compound  space group  system  functional  atomic volume [Å3/atom]  lab value
HfMn2Pd9  R-3m  -  PBE  15.5  -
Ni3PdCo2Mn2  Pmm2  -  PET-OMat-S (machine-learned potential)  11.9  -
Pt4Bi7Sb  R3  -1.6% biaxial strain in the (0001) plane  PBEsol  24.6  -
CsO  Immm  pressure: 1 GPa  MACE-MPA-0 (machine-learned potential)  27.1  CsO (Immm) at ambient pressure: volume 26.11 Å³/atom (diffraction)